First-principles data

According to LAK, stannite SnZnCu2S4 has a theoretical smallest direct gap of 0.631 eV.
At the DFT (PBEsol) level, ZrMoN2 (R-3m) (+1.5% biaxial strain in the (0001) plane, other dimensions held) shows a density of states within about 0.2 eV of the Fermi level of 0.568 states/eV per atom, an energy relative to the unstrained cell of 9.747 meV/atom and a mean in-plane stress, positive in tension of 9.528 GPa.
According to GW (G0W0 from PBE), ordered Zn0.5Hg0.5S0.5Se0.5 (No. 156) (at 1.5 gigapascals) has a theoretical smallest direct gap of 0.865 eV.
At the GFN1-xTB (tight binding) level, bcc Sn (Im-3m) (at 0.5 GPa) shows an enthalpy relative to the Pm-3m structure of -690.1 meV/atom.
According to WC, Zr2FeAu3 (R-3m) (remark: doubtful) has a theoretical band gap of 0.0 eV.
According to PBE+D4, tridymite-type AlPO4 (No. 186) has a volume of 18 Å³ per atom. In experiments on AlPO4 (P3221), the volume is 12.88 Å³/atom (298 K, diffraction).
At the rigid-ion Morse (force field) level, B1 ZnO ((001)-plane biaxial strain: -1%) shows a lowest optical phonon at the zone centre (negative if imaginary) of 297.7 cm⁻¹.
According to DFT (PBEsol), ordered Zr0.5Ti0.5S2 (No. 65) has a theoretical band gap of 0.0 eV.
At the MACE-MPA-0 (machine-learned potential) level, ordered Ta1.5Nb1.5Ga (No. 25) shows a shear modulus (Hill average) of 63.63 GPa and a Young's modulus (Hill average) of 163.3 GPa.
According to DFT (PBE), Ga2NP (No. 156) ((0001)-plane biaxial strain: -4.5%) has a lattice constant a of 3.392 Å, a lattice constant c of 6.029 Å, a density of 5.097 g/cm³, a mean distance to the nearest neighbour of 2.057 Å, a shortest distance from Ga to its first shell of neighbours of 1.972 Å and a longest distance from Ga to its first shell of neighbours of 2.378 Å.
At the DFT (PBEsol) level, In6AsSb5 (No. 6) shows a mean distance from the As site to its 4 nearest neighbours of 2.690 Å.
At the PBE+D3(BJ) level, the titanium tin niobium sulfide TiSnNbS6 (No. 156) (uniaxial strain ∥ [11-20]: -1%) shows a mean transverse strain of 0.209 %.
According to HSE06 hybrid DFT, GeHfO3 (No. 221) has a theoretical band gap of 2.7 eV.
At the DFT (PBEsol) level, B11 AgTi (at 1.5 gigapascals) shows a change in volume of -1.182 %.
According to DFT (PBEsol), ordered Al0.75Ga0.25N (No. 221) ((001)-plane biaxial strain: +1.5%) (remark: without LO-TO splitting) has a top optical phonon of 692 cm⁻¹.
At the DFT (PBE) level, a two-dimensional crystal of PbSn3S2Se2 (biaxially strained in plane by +4.5%) shows an energy relative to the unstrained cell of 23.11 meV/atom and a mean in-plane stress, positive in tension of 1.539 N/m.